Compound, Space group, System, Theory, Remark, Result, experiment
Ba3 O9 Ti2 Zr1, #164, -, PBEsol, -, calculated smallest direct gap 2.293 eV, -
AlNbO4 (aluminum orthoniobate), #13, (100)-plane biaxial strain: -1%, evGW0@r²SCAN, -, calculated band gap 5.3 eV, -
Al1 In1 N2, #25, -, PBEsol, -, shear modulus (Hill average) 76.72 GPa; Young's modulus (Hill average) 199.4 GPa; Poisson's ratio (Hill average) 0.300; Vickers hardness (empirical estimate) 11.59 GPa; longitudinal speed of sound in a polycrystal 6.974 km/s, -
Rh1 Si2 V5, #115, -, r²SCAN+SOC, -, calculated band gap 0.0 eV, -
As1 O2 Y2, #139, -, PBEsol, -, density of states within about 0.2 eV of the Fermi level 0.155 states/eV per atom; shear modulus (Hill average) 32.19 GPa; Young's modulus (Hill average) 85.44 GPa; elastic constant C11 157.3 GPa; elastic constant C12 73.41 GPa; elastic constant C13 36.65 GPa, -
As1 Nb2 P1, #26, -, PBEsol, without LO-TO splitting, highest zone-center phonon 371 cm⁻¹, -
C2 V2 Zr1, #71, constrained to the ZrTa2C2 lattice, PBEsol, -, phonon-limited resistivity at 300 K 26 μΩ cm, -
Ge2 O5 Zn1, #15, -, optB88-vdW, -, electron effective mass 0.26 electron masses, -
SiCl4 (silicon(IV) chloride), #121, constrained to the SiBr4 lattice, rev-vdW-DF2, -, lowest optical phonon at the zone centre (negative if imaginary) 30.67 cm⁻¹, -
O1 P1 Ti1 Y1, #129, -, PBEsol, -, density of states within about 0.2 eV of the Fermi level 0.438 states/eV per atom; shear modulus (Hill average) 47.14 GPa; Young's modulus (Hill average) 122.0 GPa; elastic constant C11 170.2 GPa; elastic constant C12 88.34 GPa; elastic constant C13 60.16 GPa, -
Mo1 O2 Rb2 S2, #15, -, SevenNet-l3i5 (machine-learned potential), -, lowest optical phonon at the zone centre (negative if imaginary) 30.86 cm⁻¹, -
Cu1 Ni1 Sn2, #164, -, MACE-MPA-0 (machine-learned potential), -, volume 18 Å³ per atom, -
Ca2 Cu2 Ge1 Si1, #187, -, PBEsol+U, -, volume 20 Å³ per atom, -
Ru2 Ti1, #63, -, LDA, -, density of states within about 0.2 eV of the Fermi level 1.172 states/eV per atom, -
Ba2 Cd2 Sr1, #164, -, LDA, -, volume 35 Å³ per atom, -
BeO (beryllium monoxide), #136, uniaxial strain ε = +1.5% along [100], r2SCAN, without LO-TO splitting, highest zone-center phonon 993 cm⁻¹, "unstrained BeO (bromellite, P63mc): highest zone-centre phonon 1097 cm⁻¹ (Raman)"
CoNiAg, I4mm, -, HSE06, doubtful: the cell isn't fully relaxed, calculated band gap 0.0 eV, -
Cu1 Na1 Se1, #187, -, vdW-DF, -, elastic constant C44 7.26 GPa; Poisson's ratio (Hill average) 0.307; longitudinal speed of sound in a polycrystal 3.750 km/s; transverse speed of sound in a polycrystal 1.980 km/s; elastic Debye temperature 233.6 K, -
Cr2 Ge1 Si1 Y1, #107, -, HSE06, not the ground state; doubtful, volume 18 Å³ per atom, -
Be3 S3 Te1 Zn1, #160, -, TASK, doubtful, hole mass (harmonic mean over directions) 0.444 m_e, -
Hf2 S2 Se1 Te3 Zr1, #8, -, HSE06+D3(BJ), -, formation energy -1.4 eV per atom, -
Al5 C3 N1, #186, (10-10)-plane biaxial strain: +1.5%, HSE12s, -, calculated band gap 1.4 eV, "unstrained Al5 C3 N1 (alloy, P63/mmc): band gap 2.2 eV"
Ti3S2Se4, P3m1, -, HSE06+D3(BJ), -, calculated band gap 0.0 eV, -
Y2S2Te, P-3m1, -, MACE-MPA-0 (machine-learned potential), -, volume 27 Å³ per atom, -
I5 Li2 Rb3, #71, -, PBEsol+D3(BJ), -, formation energy -1.8 eV per atom, -
γ''-NbNi3, -, uniaxial strain ε = +0.5% along [110], r2SCAN, -, "density of states within about 0.2 eV of the Fermi level 0.398 states/eV per atom; mean Fermi velocity 4.202 10⁵ m/s; energy relative to the unstrained cell 0.255 meV/atom; uniaxial stress, positive in tension 1.337 GPa", -
NiAl2, Fm-3m, -, r2SCAN, -, formation energy -0.5 eV per atom, -
SrRuTeO6, P312, -, TPSSh, -, magnetic moment 0.2 μB per atom, -
Au1 La1 S2, #51, -, HISS, -, transverse speed of sound in a polycrystal 2.012 km/s; elastic Debye temperature 227.3 K, -
Ba2 H2 Se1, #164, -, mBEEF, -, electron effective mass 0.72 electron masses, -
Al1 Ga2 N3, #44, (001)-plane biaxial strain: +2%, mBEEF, -, calculated band gap 2.8 eV, "Al1 Ga2 N3 (alloy, P63mc): band gap 4.09 eV (film, photoluminescence peak)"
Hf2TiNbN4, P3m1, -, MACE-MPA-0 (machine-learned potential), -, volume 11 Å³ per atom, -